DFT results

* 2H-tantalum disulfide (space group P6<sub>3</sub>/mmc): PBE+D3(BJ) a-axis length 3.301 Å, lattice parameter c 11.71 Å, density 7.365 g/cm^3, avg. NN distance r<sub>NN</sub> 2.468 Å, mean spacing of neighbouring layers 5.855 Å; vs expt.: a = 3.315, c = 12.06 Å (powder XRD), density 6.93 g/cm³ (2s, x-ray)
* trigonal Al<sub>2</sub>GaP<sub>2</sub>As (space group P3m1): DFT-PBEsol a-axis length 3.910 Å, lattice parameter c 9.579 Å
* RuNiGe2 (space group P21): DFT-PBE a-axis length 4.752 Å, b 4.827 Å, lattice parameter c 4.808 Å, density 9.184 g/cm^3, avg. NN distance r<sub>NN</sub> 2.444 Å, angle between the a and c axes of the conventional cell 90.13 deg
* trigonal ZrHf<sub>4</sub>Se<sub>10</sub> (space group P-3m1), Sb incorporated on the Se sublattice (site 3 of 5), 3.33% Sb: r2SCAN+D3(BJ) a-axis length 3.753 Å, lattice parameter c 30.92 Å, ⟨d⟩ from the doped site to its 3 NNs 2.876 Å, atomic volume change ΔΩ/Ω<sub>0</sub> -0.107 %
* NaBi (space group P4/mmm), Cd substituting for Bi, 1 in 16: DFT-PBEsol a-axis length 3.372 Å, lattice parameter c 4.854 Å, ⟨d⟩ from the doped site to its 12 NNs 3.370 Å, atomic volume change ΔΩ/Ω<sub>0</sub> -0.588 %
* zincblende SnGe: DFT-PBEsol a-axis length 6.109 Å, density 5.574 g/cm^3, avg. NN distance r<sub>NN</sub> 2.645 Å, shortest distance between non-H atoms 2.645 Å
* monoclinic GeSb<sub>2</sub>STe<sub>3</sub> (space group Cm): rVV10 a-axis length 7.353 Å, b 4.247 Å, lattice parameter c 13.96 Å, density 5.659 g/cm^3, avg. NN distance r<sub>NN</sub> 2.953 Å, average bond length from Ge to its 3 closest atoms 2.854 Å
* CeLaFe2Si2 (space group P4mm), Sr substituting for La, 1 in 4: DFT-PBEsol a-axis length 4.034 Å, lattice parameter c 6.872 Å, ⟨d⟩ from the doped site to its 10 NNs 3.188 Å, atomic volume change ΔΩ/Ω<sub>0</sub> 0.803 %
* tetragonal hafnium oxide (HfO<sub>2</sub>) (space group P4<sub>2</sub>/nmc): DFT-PBE a-axis length 3.604 Å, lattice parameter c 5.264 Å
* orthorhombic WTaO<sub>4</sub> (space group Cmmm): DFT-PBEsol a-axis length 7.004 Å, b 7.048 Å, lattice parameter c 2.760 Å, density 10.45 g/cm^3, avg. NN distance r<sub>NN</sub> 1.994 Å, shortest interatomic distance 1.976 Å
* chalcopyrite lithium thioindate (space group I-42d), Sb incorporated on the S sublattice, 25% Sb: DFT-r2SCAN a-axis length 5.904 Å, lattice parameter c 11.51 Å, ⟨d⟩ from the doped site to its 4 NNs 2.811 Å, atomic volume change ΔΩ/Ω<sub>0</sub> 9.799 %
* trigonal ZrHfS<sub>4</sub> (space group P-3m1), Se incorporated on the S sublattice (next to 3 Hf), 1 in 16: r2SCAN+D3(BJ) a-axis length 3.655 Å, lattice parameter c 11.76 Å, ⟨d⟩ from the doped site to its 3 NNs 2.661 Å, atomic volume change ΔΩ/Ω<sub>0</sub> 0.954 %
* hexagonal vanadium diboride, Ti incorporated on the vanadium sublattice, 1 in 8: DFT-PBE a-axis length 3.004 Å, lattice parameter c 3.059 Å, ⟨d⟩ from the doped site to its 12 NNs 2.322 Å, atomic volume change ΔΩ/Ω<sub>0</sub> 1.015 %
* tetragonal NbZrCN (space group P4/mmm): DFT-PBE a-axis length 3.237 Å, lattice parameter c 4.507 Å, density 7.390 g/cm^3, avg. NN distance r<sub>NN</sub> 2.253 Å, shortest interatomic distance 2.253 Å
* triclinic VWSi<sub>4</sub> (space group P-1): DFT-PBEsol a-axis length 3.170 Å, b 4.490 Å, lattice parameter c 6.326 Å, density 7.410 g/cm^3, avg. NN distance r<sub>NN</sub> 2.556 Å, average bond length from V to its 10 closest atoms 2.563 Å
* hexagonal CuSrSb (space group P6<sub>3</sub>/mmc), Sc incorporated on the Sr sublattice, 12.5% Sc: DFT-r2SCAN a-axis length 4.482 Å, lattice parameter c 8.719 Å, ⟨d⟩ from the doped site to its 12 NNs 3.288 Å, atomic volume change ΔΩ/Ω<sub>0</sub> -3.336 %